Calculated properties

cubic Na2Te (No. 225), P = 6 GPa by PW91 -> atomic volume 26.8 A^3/atom [measured: Na2Te (Fm-3m) at ambient pressure: volume = 32.60 Å³/atom (diffraction)]